First-principles data

According to r2SCAN+rVV10, PdPoBr2 (P21/m, No. 11) has a formation energy of -0.45 eV/atom.
According to DFT (r2SCAN), L12 Pt3In(111) (Pt3In-terminated, with Pt3In beneath) has a work function of 4.90 eV.
At the r2SCAN with HSE06 band edges level, the V_P defect in KSi2P3 (C2/c, No. 15) (crystallographic site 8f, atomic coordinates (0.15, 0.32, 0.82)) shows a transition level above valence band (+1/0) of 0.74 eV, a transition level below conduction band (+1/0) of 0.94 eV, a transition level above valence band (0/-1) of 1.15 eV and a transition level below conduction band (0/-1) of 0.54 eV.
At the hybrid DFT (HSE06) level, the Ni_Mg defect in geikielite (magnesium metatitanate) (R-3, No. 148) (remark: further charges may be stable) shows a transition level above valence band (+4/+2) of 0.47 eV, a transition level below conduction band (+4/+2) of 4.84 eV, a transition level above valence band (+2/+1) of 0.98 eV, a transition level below conduction band (+2/+1) of 4.33 eV, a transition level above valence band (+1/0) of 1.12 eV and a transition level below conduction band (+1/0) of 4.19 eV.
According to r2SCAN+rVV10, K3GaTe3(100) (P21/c, No. 14) (KTe-terminated, with K beneath, from the bulk band edges) has an ionization energy of 4.18 eV.
According to r2SCAN with HSE06 band edges, the Na_Al defect in α-aluminium oxide (R-3c, No. 167) (remark: further charges may be stable) has a transition level above valence band (-1/-2) of 2.52 eV and a transition level below conduction band (-1/-2) of 5.57 eV.
At the r2SCAN with HSE06 band edges level, the Mg_Lu defect in Lu2WO6 (P212121, No. 19) (crystallographic site 4a located at 0.01, 0.1, 0.47) shows a transition level above valence band (0/-1) of 1.10 eV and a transition level below conduction band (0/-1) of 3.86 eV.
At the r2SCAN with HSE06 band edges level, the K_Ba defect in Ba2Sn (Pnma, No. 62) (Wyckoff 4c, x = 0.02, y = 0.25, z = 0.18) shows a transition level above valence band (0/-1) of 0.01 eV and a transition level below conduction band (0/-1) of 0.36 eV.
According to hybrid DFT (HSE06), scandium sesquiselenide(010) (C2/m, No. 12) (ScSe2-terminated, with Sc2Se2 beneath, from the bulk band edges) has an electron affinity of 4.17 eV.
According to DFT (r2SCAN), Gd2Ti4O11(001) (C2/c, No. 15) (terminated by 2 O, with GdTiO beneath, from the bulk band edges) has an ionization energy of 6.81 eV.
According to hybrid DFT (HSE06), diffusion of interstitial Ta in wurtzite beryllia (q = +2, unpaired electrons: 1) has a migration barrier (within the (0 0 1) plane) of 1.75 eV.
At the DFT (r2SCAN) level, BaPd2Sb2(001) (P4/nmm, No. 129) (terminated by half a plane of Ba, with Pd beneath) shows a work function of 1.45 eV.
According to r2SCAN with HSE06 band edges, the V_Sn defect in SnGeO4 (Cmmm, No. 65) has an emission width at 300 K (electron capture at charge +1) of 0.54 eV.
At the r2SCAN+rVV10 with HSE06 band edges level, the V_Si defect in InSiSe3 (P-31m, No. 162) (in the growth limit that most favours this defect) (remark: further charges may be stable) shows a formation energy with Fermi level at valence band top (charge +2) of -0.05 eV, a formation energy with Fermi level at valence band top (charge +1) of 0.49 eV, a formation energy with Fermi level at valence band top (charge 0) of 1.36 eV, a formation energy with Fermi level at valence band top (charge -1) of 2.72 eV and a formation energy with Fermi level at valence band top (charge -2) of 3.65 eV.
According to DFT (r2SCAN), SrCu4Sn2(110) (I4/mcm, No. 140) (terminated by half a plane of Sr, with Sn beneath) has a work function of 2.57 eV.
According to r2SCAN with HSE06 band edges, the H_i defect in BeAl2SiN4 (I-42m, No. 121) (in the growth limit that most favours this defect) has a formation energy with Fermi level in mid gap of 1.31 eV.
At the hybrid DFT (HSE06) level, a disordered solid solution of La0.625Bi0.375VO4 (I41/amd, No. 141) shows a calculated band gap with spin-orbit coupling of 4.39 eV.
According to hybrid DFT (HSE06), Zr on La's site in ZrCuSiAs-type LaZnAsO (P4/nmm) has a transition level above valence band (+1/0) of 1.31 eV and a transition level below conduction band (+1/0) of 0.00 eV.
At the DFT (r2SCAN) level, C15 HfNi2 shows a volume of 13.5 Å³/atom. In experiments on it, the volume is 13.72 Å³/atom (diffraction).
At the r2SCAN with HSE06 band edges level, interstitial Ta in CsBa2Ta3O10 (P4/mmm) (in the growth that favours it most) (remark: further charges may be stable) shows a formation energy with Fermi level at valence band top (charge +5) of -15.00 eV and a formation energy with Fermi level at valence band top (charge +4) of -12.05 eV.
According to r2SCAN+rVV10, a disordered solid solution of Zr0.762Mo0.238S2 (P-3m1, No. 164) has a mean nearest neighbour distances (Zr–S) of 2.56 Å and a mean nearest neighbour distances (Mo–S) of 2.48 Å.
At the DFT (r2SCAN) level, the (100) surface of Sr4Ca5 (I4/mmm) (ending in Sr2Ca over 2 Ca and, on the other side, ending in 2 Ca over Sr) shows a mean surface energy of 0.49 J/m² and a mean tensile surface stress averaged over directions of 0.2 N/m.
According to DFT (r2SCAN), a dilute Pt impurity in Heusler Co2MnSi (remark: it replaces Co; with a chemical potential of -0.57 eV for the replaced atom) has a heat of solution from its element of -0.71 eV.
According to DFT (r2SCAN), gadolinium orthoniobate(001) (I41/a, No. 88) (terminated by 2 O, with GdNb beneath) has a surface energy of 0.96 J/m2.
At the hybrid DFT (HSE06) level, the As_N-S_N complex in alpha-gallium(III) nitride shows a net spin moment (charge +2) of 1 μB and a net spin moment (charge +1) of 0 μB.
According to DFT (r2SCAN), MgHgS2(31-3) (Cm, No. 8) (MgHgS2-terminated, with MgHgS2 beneath) has a mean surface energy of 0.40 J/m² and a mean tensile surface stress averaged over directions of 0.1 N/m.
According to DFT (r2SCAN), the (110) surface of Y2Ni2In (P4/mbm) (ending in half a plane of In over Y) has a work function of 3.75 eV.
At the DFT (r2SCAN) level, MnAl3(101) (I4/mmm, No. 139) (Al-terminated, with Al and Mn beneath) shows a work function of 4.24 eV.
According to r2SCAN with HSE06 band edges, the F_S defect in Zn4SeS3 (R3m, No. 160) (Wyckoff position 3a at (0, 0, 0.56), chemical potentials most favourable to the defect) has a formation energy with Fermi level in mid gap of 1.17 eV.
At the r2SCAN+rVV10 level, Hg2Cd2ZnTe5(1110) (I-4m2, No. 119) (Hg2Cd2ZnTe5-terminated, with Hg2Cd2ZnTe5 beneath, from the bulk band edges) shows an ionization energy of 5.20 eV.
At the DFT (r2SCAN) level, BaY2ZnO5(100) (Pnma, No. 62) (terminated by 2 O, with Y beneath, from the bulk band edges) shows an ionization energy of 4.35 eV.
According to r2SCAN with HSE06 band edges, the V_Ge defect in SrCu2GeSe4 (Ama2, No. 40) (remark: further charges may be stable) has a unpaired electrons (charge +2) of 0.00, a unpaired electrons (charge -2) of 0.00 and a unpaired electrons (charge -3) of 1.